Relaxed structures from a DFT study of interstitial F in CdTe (F-43m)

They can include metastable forms and reference structures, such as a clean host or a free molecule. Learned potentials proposed many of the starting structures, and made any amorphous part.

A periodic cell (Cd27FTe27, charge -1), relaxed in r2SCAN+rVV10:
55
Lattice="9.7754 0 -9.7754 0 9.7754 -9.7754 9.7754 9.7754 0" pbc="T T T"
Te 14.67 14.652 -18.03
Te 11.402 11.4 -17.925
Te 17.923 17.916 -17.923
Cd 16.12 13.214 -16.114
Cd 13.234 16.1 -16.094
Te 14.662 11.304 -14.66
Te 11.291 14.658 -14.662
F 14.661 14.685 -14.658
Te 18.03 14.657 -14.667
Te 14.662 18.042 -14.668
Te 11.394 8.156 -14.643
Te 8.166 11.383 -14.639
Cd 13.217 13.231 -13.214
Cd 16.09 16.105 -13.23
Cd 6.522 13.035 -13.03
Cd 9.767 9.767 -12.926
Te 8.054 8.044 -11.498
Te 11.468 11.457 -11.472
Te 11.393 4.907 -11.391
Te 14.644 8.155 -11.392
Te 4.913 11.383 -11.385
Te 17.925 11.4 -11.405
Te 8.164 14.633 -11.387
Te 11.406 17.917 -11.408
Te 14.658 14.658 -11.289
Cd 9.775 6.636 -9.777
Cd 6.626 9.766 -9.785
Cd 12.926 9.768 -9.769
Cd 9.776 12.931 -9.775
Cd 6.535 3.248 -9.735
Cd 3.241 6.54 -9.729
Te 8.159 4.907 -8.161
Te 4.907 8.159 -8.156
Te 14.637 11.382 -8.171
Te 11.384 14.633 -8.166
Te 11.492 8.049 -8.061
Te 8.082 11.455 -8.082
Cd 9.786 9.766 -6.623
Cd 6.536 0.055 -6.536
Cd 9.735 3.248 -6.532
Cd 0.044 6.537 -6.532
Cd 6.516 6.522 -6.516
Cd 3.244 9.751 -6.529
Cd 13.031 13.033 -6.523
Te 4.887 4.873 -4.891
Te 8.155 8.157 -4.908
Te 11.382 11.384 -4.915
Cd 3.263 6.522 -3.259
Cd 3.243 0.057 -3.244
Cd 0.043 3.252 -3.244
Cd 9.733 6.539 -3.241
Cd 6.532 9.748 -3.241
Cd 0.003 0.001 -0.002
Cd 3.246 3.249 -0.039
Cd 6.535 6.535 -0.039

A periodic cell (Cd27FTe27, charge +1), relaxed in r2SCAN+rVV10:
55
Lattice="9.7754 0 -9.7754 0 9.7754 -9.7754 9.7754 9.7754 0" pbc="T T T"
Te 18.256 17.764 -18.258
Te 14.695 14.638 -17.911
Te 11.514 11.55 -17.794
Cd 16.558 19.459 -16.554
Te 14.896 17.862 -14.899
Te 8.209 11.315 -14.763
Te 11.425 8.081 -14.693
Te 17.913 14.641 -14.695
Te 14.646 11.416 -14.642
Te 11.415 14.777 -14.547
Cd 9.81 9.737 -13.066
Cd 6.488 12.858 -13.128
Cd 6.542 6.512 -13.032
Cd 13.017 13.04 -13.002
F 12.334 17.966 -12.337
Te 17.8 11.554 -11.513
Te 11.431 4.877 -11.43
Te 8.18 8.11 -11.427
Te 14.699 8.08 -11.427
Te 4.873 11.31 -11.393
Te 11.42 11.343 -11.419
Te 8.057 14.42 -11.412
Te 14.548 14.788 -11.411
Te 10.854 17.739 -10.86
Cd 6.418 3.391 -9.808
Cd 9.791 6.493 -9.783
Cd 6.529 9.692 -9.793
Cd 13.071 9.733 -9.812
Cd 9.762 12.909 -9.764
Cd 6.523 16.189 -9.839
Cd 9.729 0.592 -9.724
Cd 3.169 6.419 -9.56
Te 8.155 4.868 -8.156
Te 11.429 8.111 -8.177
Te 14.765 11.313 -8.214
Te 4.87 8.112 -8.135
Te 8.124 11.295 -8.131
Te 11.409 14.417 -8.058
Cd 6.525 6.485 -6.525
Cd 13.032 6.507 -6.537
Cd 3.287 9.748 -6.482
Cd 9.789 9.694 -6.533
Cd 13.133 12.857 -6.49
Cd 6.534 12.983 -6.527
Cd 9.846 16.193 -6.52
Cd 9.807 3.39 -6.416
Te 4.913 4.8 -4.915
Te 8.136 8.11 -4.875
Te 11.39 11.31 -4.882
Cd 3.619 0.109 -3.622
Cd 0.051 3.301 -3.311
Cd 3.305 6.476 -3.3
Cd 6.495 9.749 -3.283
Cd 9.566 6.414 -3.177
Cd 3.311 3.3 -0.046

A periodic cell (Cd27FTe27, atomic moments summing to 0.7 μB), relaxed in r2SCAN+rVV10 with forces of up to 0.14 eV/Å left:
55
Lattice="9.7754 0 -9.7754 0 9.7754 -9.7754 9.7754 9.7754 0" pbc="T T T"
Te 18.02 17.825 -18.021
Te 14.667 14.609 -17.917
Te 11.424 11.457 -17.844
Cd 13.076 16.31 -16.286
Te 14.92 17.91 -14.92
Te 11.404 8.105 -14.669
Te 8.191 11.403 -14.699
Te 17.928 14.608 -14.661
Te 14.649 11.393 -14.648
Te 11.428 14.751 -14.606
Cd 16.297 16.312 -13.078
Cd 9.792 9.774 -13.048
Cd 6.479 12.928 -13.042
Cd 13.033 13.056 -13.031
Cd 9.701 16.254 -12.941
F 12.827 17.509 -12.85
Te 11.415 4.87 -11.404
Te 8.163 8.122 -11.43
Te 14.672 8.108 -11.404
Te 4.859 11.307 -11.386
Te 11.417 11.387 -11.416
Te 17.845 11.463 -11.43
Te 8.094 14.524 -11.395
Te 14.603 14.759 -11.435
Te 11.111 17.811 -11.114
Cd 9.78 6.517 -9.777
Cd 6.509 9.695 -9.769
Cd 13.053 9.775 -9.789
Cd 3.259 13.018 -9.784
Cd 9.752 12.957 -9.75
Cd 16.22 13.149 -9.827
Cd 6.506 16.22 -9.797
Cd 9.696 0.236 -9.699
Cd 12.936 16.257 -9.7
Te 8.15 4.876 -8.157
Te 11.433 8.12 -8.163
Te 14.703 11.402 -8.192
Te 4.861 8.086 -8.128
Te 8.128 11.311 -8.129
Te 11.395 14.523 -8.095
Cd 6.717 0.045 -6.712
Cd 6.508 6.472 -6.508
Cd 3.268 9.749 -6.503
Cd 9.772 9.694 -6.511
Cd 13.047 12.928 -6.481
Cd 6.529 12.992 -6.517
Cd 9.801 16.221 -6.505
Cd 9.82 3.371 -6.449
Te 4.883 4.816 -4.884
Te 8.127 8.086 -4.865
Te 11.388 11.307 -4.864
Cd 3.544 0.031 -3.543
Cd 3.277 6.493 -3.27
Cd 6.509 9.75 -3.266
Cd 0.028 3.246 -3.25

A periodic cell (Cd27FTe27, charge +1), relaxed in r2SCAN+rVV10 with forces of up to 0.14 eV/Å left:
55
Lattice="9.7754 0 -9.7754 0 9.7754 -9.7754 9.7754 9.7754 0" pbc="T T T"
Cd 13.062 13.064 -19.524
Te 11.417 11.398 -17.969
Te 17.89 18.001 -17.989
Te 14.653 14.741 -17.926
Cd 9.784 6.651 -16.38
Cd 16.259 13.062 -16.342
Te 17.787 14.869 -14.794
Te 11.413 8.188 -14.708
Te 8.169 11.432 -14.705
Te 14.678 11.394 -14.72
Te 11.419 14.653 -14.713
Te 14.547 18.095 -14.688
Cd 6.41 6.7 -13.079
Cd 13.089 6.657 -13.072
Cd 9.778 9.81 -13.066
Cd 13.06 13.052 -13.091
Cd 9.757 16.211 -13.05
Cd 9.741 3.955 -12.997
Cd 3.182 9.704 -12.817
Te 18.283 11.325 -11.797
Te 11.416 11.433 -11.463
Te 14.749 14.622 -11.488
Te 8.153 8.178 -11.434
Te 14.71 8.222 -11.411
Te 4.868 11.409 -11.388
Te 8.099 14.612 -11.416
Te 11.526 5.114 -11.272
Te 11.397 17.703 -11.331
Cd 16.585 12.993 -10.094
Cd 0.078 9.743 -9.821
Cd 6.513 9.77 -9.781
Cd 13.032 9.853 -9.81
Cd 9.746 12.994 -9.828
Cd 9.807 6.722 -9.671
Cd 13.092 16.116 -9.74
Te 14.893 11.437 -8.412
Te 8.196 4.86 -8.269
Te 4.881 8.082 -8.192
Te 8.12 11.401 -8.143
Te 11.337 14.583 -8.125
Te 11.426 8.335 -8.043
Cd 3.625 3.431 -6.896
Cd 9.794 3.283 -6.575
Cd 6.477 6.392 -6.616
Cd 3.286 9.778 -6.582
Cd 6.5 0.087 -6.531
Cd 13.015 6.579 -6.512
Cd 9.599 9.755 -6.428
F 12.469 11.448 -5.744
Te 4.848 4.86 -4.87
Te 8.07 7.963 -4.923
Te 10.91 11.307 -4.359
Cd 6.538 9.751 -3.368
Cd 6.502 3.22 -3.295
Cd 6.536 6.541 -0.037

A periodic cell (Cd27FTe27, charge +1), relaxed in r2SCAN+rVV10 with forces of up to 0.30 eV/Å left:
55
Lattice="9.7754 0 -9.7754 0 9.7754 -9.7754 9.7754 9.7754 0" pbc="T T T"
Cd 13.05 13.069 -19.528
Te 17.865 18.102 -18.027
Te 11.402 11.432 -17.937
Te 14.657 14.73 -17.937
Cd 9.732 6.723 -16.404
Cd 13.02 9.802 -16.309
Cd 16.263 13.074 -16.33
Cd 9.789 13.021 -16.24
Te 17.803 14.873 -14.801
Te 11.385 8.192 -14.667
Te 14.668 11.424 -14.694
Te 11.439 14.636 -14.663
Te 14.614 17.969 -14.655
Te 8.132 11.435 -14.614
Cd 9.798 3.844 -13.115
Cd 6.475 6.632 -12.989
Cd 13.11 6.674 -13.04
Cd 3.247 9.766 -12.953
Cd 9.768 9.809 -13.015
Cd 13.029 13 -13.006
Cd 9.785 16.243 -13.039
Te 18.336 11.275 -11.905
Te 8.132 8.189 -11.374
Te 14.747 8.285 -11.422
Te 4.868 11.417 -11.382
Te 11.363 11.438 -11.377
Te 8.123 14.679 -11.383
Te 14.648 14.663 -11.432
Te 11.436 17.803 -11.393
Te 11.509 5.059 -11.343
F 16.778 11.485 -10.606
Cd 16.29 6.577 -9.792
Cd 0.126 9.78 -9.838
Cd 13.039 9.846 -9.803
Cd 9.755 6.604 -9.737
Cd 6.487 9.806 -9.741
Cd 9.733 13.073 -9.742
Cd 13.024 16.223 -9.705
Cd 6.08 3.463 -9.4
Te 8.178 4.804 -8.195
Te 4.866 8.123 -8.143
Te 11.424 8.189 -8.139
Te 8.125 11.408 -8.116
Te 11.336 14.655 -8.065
Te 14.418 11.405 -7.908
Cd 6.445 6.387 -6.601
Cd 6.507 0.065 -6.462
Cd 13.012 6.548 -6.503
Cd 9.725 9.744 -6.526
Cd 12.746 13.008 -6.257
Te 8.153 7.95 -5.011
Te 4.808 4.859 -4.864
Te 11.089 11.331 -4.582
Cd 6.552 9.675 -3.514
Cd 6.489 3.298 -3.225

A periodic cell (Cd27FTe27, charge -1), relaxed in r2SCAN+rVV10 with forces of up to 0.11 eV/Å left:
55
Lattice="9.7754 0 -9.7754 0 9.7754 -9.7754 9.7754 9.7754 0" pbc="T T T"
Te 11.393 11.41 -17.901
Te 14.673 14.685 -17.916
Te 17.886 17.916 -17.931
Cd 9.749 6.589 -16.263
Cd 6.552 9.789 -16.26
Cd 13.022 9.797 -16.255
Cd 16.267 13.068 -16.26
Cd 13.059 16.302 -16.268
Te 11.413 8.141 -14.623
Te 8.127 11.448 -14.64
Te 14.681 11.397 -14.634
Te 11.389 14.704 -14.649
Te 17.913 14.685 -14.64
Te 14.658 17.948 -14.639
Cd 9.741 9.781 -13.059
Cd 13.056 13.085 -13.073
Cd 9.775 3.296 -12.998
Cd 6.507 6.547 -13.012
Cd 3.262 9.799 -12.972
Te 11.403 11.424 -11.532
Te 11.411 4.919 -11.395
Te 8.123 8.174 -11.383
Te 4.888 11.447 -11.387
Te 17.907 11.399 -11.421
Te 14.652 14.686 -11.39
Te 11.367 17.929 -11.406
Te 14.579 8.213 -11.309
Te 8.224 14.563 -11.292
Cd 9.752 0.023 -9.756
Cd 6.564 3.306 -9.795
Cd 9.757 6.532 -9.775
Cd 3.27 6.605 -9.774
Cd 13.018 3.291 -9.746
Cd 6.478 9.813 -9.747
Cd 12.839 10.008 -9.595
Cd 9.991 12.848 -9.561
Te 14.788 11.415 -8.153
F 11.435 11.486 -8.185
Te 8.135 4.921 -8.12
Te 11.403 8.079 -8.127
Te 4.897 8.158 -8.099
Te 8.072 11.398 -8.093
Te 11.395 14.813 -8.138
Cd 12.824 12.845 -6.738
Cd 9.871 9.853 -6.584
Cd 9.774 3.293 -6.5
Cd 6.473 6.496 -6.411
Te 4.768 4.785 -4.967
Te 8.163 8.158 -4.895
Te 11.384 11.392 -4.792
Cd 6.501 3.391 -3.246
Cd 3.359 6.524 -3.25
Cd 9.684 6.497 -3.207
Cd 6.492 9.699 -3.222
Cd 6.519 6.516 -0.089

A periodic cell (Cd27FTe27, charge +1), relaxed in r2SCAN+rVV10 with forces of up to 0.12 eV/Å left:
55
Lattice="9.7754 0 -9.7754 0 9.7754 -9.7754 9.7754 9.7754 0" pbc="T T T"
Cd 9.806 9.799 -19.524
Te 11.455 11.395 -17.914
Te 14.699 14.646 -17.932
Te 17.926 17.945 -17.937
Cd 9.799 13.025 -16.313
Cd 13.117 16.328 -16.315
Te 11.407 8.172 -14.685
Te 14.785 11.34 -14.684
Te 8.148 11.426 -14.69
Te 11.529 14.597 -14.738
Te 17.963 14.696 -14.695
Te 14.706 17.944 -14.683
Cd 6.554 6.54 -13.057
Cd 3.338 9.811 -13.055
Cd 9.796 9.828 -13.061
Cd 13.158 13.001 -13.067
Cd 12.945 6.508 -13.041
Cd 10.178 16.267 -13.002
Cd 16.154 9.775 -12.811
Te 8.039 14.892 -11.639
Te 11.389 11.49 -11.455
Te 11.367 4.848 -11.405
Te 8.169 8.176 -11.445
Te 4.91 11.428 -11.391
Te 17.962 11.375 -11.418
Te 14.719 14.666 -11.426
Te 14.486 8.123 -11.321
Te 11.537 17.986 -11.337
Cd 9.751 13.284 -10.002
Cd 6.552 3.253 -9.801
Cd 13.04 3.289 -9.775
Cd 9.737 6.523 -9.826
Cd 16.255 6.59 -9.751
Cd 6.565 9.794 -9.801
Cd 3.39 6.542 -9.741
Cd 12.918 9.851 -9.748
Te 8.155 11.608 -8.36
Te 8.168 4.871 -8.151
Te 11.378 8.094 -8.153
Te 14.651 11.416 -8.186
Te 11.403 14.712 -8.225
Te 4.994 8.172 -8.1
Cd 10.053 10.184 -6.938
Cd 0.032 6.561 -6.555
Cd 12.974 13.031 -6.602
Cd 6.522 0.049 -6.55
Cd 6.426 6.351 -6.54
Cd 3.302 9.782 -6.505
Cd 6.58 13.059 -6.515
F 8.319 9.215 -5.768
Te 4.76 4.83 -4.893
Te 11.425 11.401 -4.881
Te 7.893 7.72 -4.454
Cd 6.474 3.248 -3.318
Cd 9.757 13.043 -3.302

A periodic cell (Cd27FTe27, charge -1), relaxed in r2SCAN+rVV10 with forces of up to 0.15 eV/Å left:
55
Lattice="9.7754 0 -9.7754 0 9.7754 -9.7754 9.7754 9.7754 0" pbc="T T T"
Te 11.448 11.397 -17.908
Te 14.552 14.665 -17.932
Te 17.957 18.032 -17.908
Cd 9.827 13.067 -16.295
Cd 13.073 9.804 -16.2
Te 11.381 8.107 -14.707
Te 8.209 11.406 -14.664
Te 14.761 11.484 -14.722
Te 14.697 17.944 -14.687
Te 11.46 14.66 -14.648
Te 17.929 14.67 -14.577
Cd 6.519 6.555 -13.009
Cd 13.086 6.635 -13.015
Cd 9.902 9.819 -13.018
Cd 16.215 9.79 -13.022
Cd 13.067 12.958 -13.028
Te 8.18 14.676 -11.539
Te 11.432 4.923 -11.43
Te 8.189 8.169 -11.435
Te 4.913 11.426 -11.434
Te 17.929 11.405 -11.427
Te 14.67 14.666 -11.424
Te 11.435 17.949 -11.421
Te 14.79 8.069 -11.308
Te 11.373 11.497 -11.327
Cd 13.076 9.794 -9.895
Cd 9.811 0.054 -9.79
Cd 6.551 3.292 -9.793
Cd 3.302 6.556 -9.791
Cd 9.804 6.551 -9.781
Cd 6.516 9.759 -9.822
Cd 9.583 13.262 -9.567
Cd 6.749 16.095 -9.565
Te 8.183 4.902 -8.154
Te 11.45 8.178 -8.181
Te 8.161 11.286 -8.16
Te 14.674 11.416 -8.189
F 8.129 14.645 -8.182
Te 4.897 8.175 -8.144
Te 11.502 14.703 -8.138
Cd 6.715 13.231 -6.733
Cd 9.667 16.198 -6.595
Cd 6.535 0.085 -6.525
Cd 3.327 3.29 -6.528
Cd 6.56 6.563 -6.53
Cd 13.02 6.561 -6.508
Cd 9.832 9.768 -6.513
Te 4.908 4.938 -4.897
Te 8.161 8.187 -4.881
Te 11.437 11.433 -4.908
Cd 3.294 0.03 -3.288
Cd 6.536 3.276 -3.328
Cd 9.824 6.561 -3.306
Cd 0.033 3.271 -3.239
Cd 3.234 3.256 -0.039

A periodic cell (Cd27FTe27, charge -1), relaxed in r2SCAN+rVV10 with forces of up to 0.14 eV/Å left:
55
Lattice="9.7754 0 -9.7754 0 9.7754 -9.7754 9.7754 9.7754 0" pbc="T T T"
Cd 12.96 12.98 -19.44
Te 11.274 11.28 -17.966
Te 14.621 14.625 -17.868
Te 17.871 17.869 -17.825
Cd 9.878 13.027 -16.25
Cd 9.77 6.525 -16.219
Cd 6.513 9.774 -16.235
Cd 13.011 9.887 -16.244
Cd 16.195 12.986 -16.204
Cd 12.978 16.219 -16.211
Te 11.393 8.164 -14.622
Te 8.148 11.41 -14.638
Te 17.874 14.656 -14.646
Te 14.643 17.895 -14.648
Te 14.724 11.291 -14.514
Te 11.301 14.722 -14.531
Cd 13.022 13.032 -13.101
Cd 9.768 3.331 -13.009
Cd 6.487 6.516 -12.987
Cd 12.995 6.538 -12.98
Cd 3.311 9.808 -13.015
Cd 9.753 9.791 -12.981
Cd 6.514 13.031 -13.001
Te 8.123 8.135 -11.361
Te 11.4 11.417 -11.38
Te 17.902 11.559 -11.354
Te 8.126 14.609 -11.358
Te 14.623 14.64 -11.386
Te 11.536 17.926 -11.366
Te 11.399 4.885 -11.337
Te 14.594 8.118 -11.322
Te 4.88 11.425 -11.346
Cd 6.518 16.281 -9.768
Cd 6.474 3.321 -9.703
Cd 3.289 6.504 -9.707
Cd 9.75 6.521 -9.719
Cd 6.504 9.784 -9.726
Cd 12.996 9.791 -9.732
Cd 9.78 13.042 -9.736
Te 8.155 4.866 -8.075
Te 11.409 8.125 -8.1
Te 4.86 8.171 -8.088
Te 8.116 11.435 -8.112
Te 14.647 11.393 -8.098
Te 11.396 14.66 -8.092
Cd 3.249 3.255 -6.457
Cd 6.478 6.5 -6.511
Cd 9.79 9.821 -6.54
Te 8.133 8.163 -4.997
Te 4.865 4.89 -4.834
Te 11.384 11.404 -4.836
Cd 9.57 6.777 -3.027
Cd 6.731 9.591 -3.011
F 8.217 8.256 -1.661
Cd 9.551 9.574 -0.183

A periodic cell (Cd64FTe64, atomic moments summing to 0.7 μB), relaxed in r2SCAN+rVV10:
129
Lattice="-13.0339 0 13.0339 0 13.0339 13.0339 -13.0339 13.0339 0" pbc="T T T"
Cd -3.178 0.031 3.171
Cd -6.503 3.309 3.214
Cd -6.538 9.786 3.276
Cd -9.773 13.032 3.274
Te -4.875 4.915 4.87
Te -8.151 8.131 4.897
Te -11.407 11.399 4.884
Te -14.642 14.685 4.868
Cd -6.285 0.097 6.281
Cd -3.221 3.309 6.498
Cd -6.528 6.496 6.525
Cd -16.272 9.758 6.519
Cd -9.777 9.774 6.516
Cd -3.285 9.784 6.527
Cd -13.02 13.055 6.505
Cd -6.535 13.06 6.53
Te -8.155 4.85 8.148
Te -11.408 8.145 8.14
Te -4.9 8.131 8.149
Te -14.648 11.412 8.126
Te -8.149 11.404 8.146
Te -17.876 14.7 8.121
Te -11.397 14.685 8.14
Te -14.624 17.964 8.124
Cd -9.499 0.007 9.493
Cd -16.27 6.535 9.749
Cd -13.011 3.27 9.772
Cd -9.767 6.521 9.756
Cd -3.296 6.467 9.76
Cd -13.024 9.793 9.765
Cd -6.521 9.775 9.772
Cd -16.277 13.044 9.755
Cd -3.281 13.029 9.766
Cd -9.771 13.053 9.766
Cd -19.586 16.23 9.784
Cd -13.024 16.325 9.769
Cd -13.092 22.798 9.845
Te -11.404 4.907 11.401
Te -8.146 8.14 11.399
Te -14.66 8.169 11.392
Te -17.911 11.413 11.381
Te -11.394 11.417 11.394
Te -4.886 11.397 11.405
Te -21.216 14.59 11.414
Te -14.65 14.676 11.387
Te -8.143 14.685 11.394
Te -17.945 17.87 11.394
Te -11.396 17.956 11.391
Te -14.709 21.104 11.409
Cd -9.778 3.27 13.009
Cd -16.341 3.36 13.023
Cd -6.511 6.506 13.013
Cd -19.588 6.626 12.996
Cd -13.031 6.557 13.027
Cd -3.264 9.745 13.009
Cd -16.287 9.801 13.024
Cd -9.767 9.789 13.017
Cd -19.553 12.983 13.04
Cd -13.023 13.052 13.017
Cd -6.511 13.053 13.014
Cd -16.304 16.264 13.033
Cd -9.776 16.325 13.018
Cd -13.053 19.526 13.047
Cd -9.855 22.797 13.081
Cd -13.168 0.262 13.156
Te -8.131 11.411 14.643
Te -11.39 14.675 14.645
Te -4.872 14.685 14.636
Te -8.13 17.964 14.62
Te -17.919 21.157 14.648
Te -14.621 24.396 14.618
Te -14.664 4.931 14.661
Te -17.929 8.191 14.658
Te -11.395 8.17 14.656
Te -21.21 11.387 14.671
Te -14.656 11.426 14.652
Te -17.939 14.638 14.663
Te -24.417 14.744 14.732
Te -21.174 17.915 14.651
Te -14.673 17.881 14.668
Te -11.412 21.103 14.705
Cd -13.028 3.359 16.336
Cd -9.756 6.538 16.267
Cd -16.292 6.575 16.285
Cd -13.029 9.802 16.282
Cd -6.527 9.758 16.266
Cd -16.304 13.022 16.296
Cd -9.758 13.044 16.271
Cd -19.551 16.29 16.291
Cd -13.039 16.261 16.297
Cd -16.292 19.534 16.28
Cd -9.765 19.501 16.325
Cd -13.013 22.78 16.292
Te -17.794 24.394 17.789
Te -14.662 8.19 17.924
Te -17.945 11.416 17.938
Te -11.384 11.415 17.906
Te -14.669 14.637 17.934
Te -21.194 14.686 17.933
Te -8.124 14.699 17.872
Te -17.925 17.919 17.923
Te -11.4 17.869 17.94
Te -21.187 21.196 17.916
Te -14.655 21.155 17.908
Te -24.424 18.003 17.954
Cd -13.046 12.984 19.545
Cd -16.295 16.29 19.547
Cd -13.02 19.543 19.535
Cd -19.544 19.581 19.538
Cd -13.001 6.627 19.582
Cd -9.739 9.842 19.579
Cd -9.791 16.228 19.577
Cd -22.809 16.341 19.561
Te -20.9 24.482 20.895
Te -14.679 11.388 21.201
Te -11.419 14.589 21.21
Te -17.937 14.685 21.191
Te -14.65 17.913 21.169
Te -21.192 17.981 21.188
Te -17.919 21.194 21.181
Te -24.431 21.288 21.212
Cd -19.565 16.34 22.804
Cd -22.821 19.63 22.812
Cd -19.582 22.873 22.765
F -23.07 24.019 23.041
Te -14.74 14.747 24.408
Te -17.957 18.003 24.42
Te -21.216 21.288 24.425
Te -24.755 24.371 24.747

A periodic cell (Cd64FTe64, charge -1), relaxed in r2SCAN+rVV10:
129
Lattice="-13.0339 0 13.0339 0 13.0339 13.0339 -13.0339 13.0339 0" pbc="T T T"
Cd -6.498 6.499 0.047
Cd -9.798 9.798 0.05
Cd -3.261 0 3.263
Te -4.884 4.887 4.885
Te -8.146 8.148 4.886
Te -11.407 11.411 4.886
Te -14.663 14.666 4.886
Cd -6.496 0.052 6.497
Cd -6.514 6.517 6.515
Cd -0.046 6.499 6.499
Cd -16.247 9.797 6.497
Cd -9.777 9.78 6.515
Cd -13.035 13.041 6.525
Cd -16.289 16.295 6.524
Cd -9.795 16.253 6.498
Te -8.146 4.888 8.147
Te -11.406 8.148 8.147
Te -4.886 8.148 8.147
Te -8.146 11.409 8.147
Te -14.659 11.426 8.159
Te -17.9 14.67 8.161
Te -11.423 14.665 8.162
Te -14.664 17.903 8.163
Cd -9.796 0.052 9.796
Cd -16.246 6.501 9.794
Cd -9.777 6.518 9.778
Cd -13.038 9.78 9.778
Cd -6.515 9.78 9.778
Cd -0.046 9.797 9.799
Cd -16.337 12.989 9.828
Cd -9.776 13.043 9.778
Cd -19.548 16.291 9.779
Cd -13 16.327 9.834
Cd -6.497 16.251 9.798
Cd -16.287 19.551 9.779
Te -18.018 11.301 11.309
Te -11.314 18.009 11.316
Te -11.408 4.888 11.409
Te -8.146 8.148 11.407
Te -14.658 8.161 11.426
Te -11.405 11.409 11.408
Te -4.886 11.41 11.41
Te -21.166 14.67 11.427
Te -14.668 14.655 11.397
Te -8.16 14.663 11.427
Te -17.916 17.918 11.412
Te -14.666 21.167 11.428
Cd -13.03 0 13.031
Cd -16.295 3.266 13.031
Cd -13.034 6.527 13.04
Cd -16.331 9.828 12.996
Cd -9.775 9.78 13.041
Cd -19.5 12.989 12.99
Cd -13.043 13.04 13.045
Cd -6.523 13.04 13.038
Cd -22.803 16.295 13.039
Cd -16.284 16.278 13.045
Cd -9.832 16.326 13.002
Cd -12.996 19.497 12.998
Cd -19.548 19.552 13.04
Cd -16.291 22.806 13.038
Te -14.663 4.889 14.664
Te -17.902 8.161 14.667
Te -11.423 8.163 14.664
Te -21.169 11.428 14.669
Te -14.663 11.394 14.665
Te -8.158 11.426 14.663
Te -24.441 14.666 14.664
Te -17.932 14.655 14.66
Te -11.395 14.654 14.67
Te -4.885 14.666 14.664
Te -21.164 17.903 14.664
Te -14.662 17.926 14.664
Te -8.162 17.902 14.665
Te -17.9 21.167 14.663
Te -11.428 21.167 14.668
Te -14.663 24.443 14.664
Cd -9.793 6.5 16.249
Cd -6.495 9.796 16.25
Cd -13.031 3.265 16.297
Cd -16.289 6.527 16.291
Cd -19.55 9.78 16.288
Cd -12.995 9.83 16.334
Cd -22.803 13.042 16.294
Cd -16.283 13.041 16.285
Cd -9.828 12.989 16.34
Cd -19.495 16.326 16.327
Cd -13.042 16.28 16.286
Cd -6.523 16.295 16.289
Cd -16.327 19.497 16.33
Cd -9.777 19.552 16.288
Cd -13.037 22.807 16.292
Te -21.175 21.178 17.799
Te -14.666 8.162 17.904
Te -17.921 11.409 17.922
Te -21.165 14.664 17.904
Te -14.658 14.654 17.933
Te -8.16 14.669 17.901
Te -24.439 17.925 17.922
Te -11.408 17.92 17.919
Te -14.66 21.167 17.901
Te -17.922 24.442 17.923
Te -11.307 11.301 18.021
Te -18.008 18.007 18.011
Cd -12.989 12.989 19.501
Cd -16.324 16.325 19.498
Cd -9.777 16.29 19.55
Cd -13.038 19.551 19.55
Cd -16.287 9.78 19.551
Cd -19.549 13.042 19.552
Cd -19.737 19.738 19.74
Cd -22.603 22.604 19.76
Te -14.667 11.427 21.17
Te -17.901 14.663 21.169
Te -11.426 14.67 21.168
Te -21.179 17.801 21.182
Te -14.661 17.903 21.166
Te -24.567 21.178 21.186
F -21.183 21.192 21.185
Te -17.797 21.179 21.177
Te -21.18 24.572 21.18
Cd -22.616 19.747 22.618
Cd -19.76 22.606 22.605
Cd -16.291 13.04 22.806
Cd -13.037 16.295 22.805
Te -14.663 14.666 24.442
Te -17.921 17.925 24.44
Te -24.438 24.441 24.439
Te -21.186 21.18 24.568
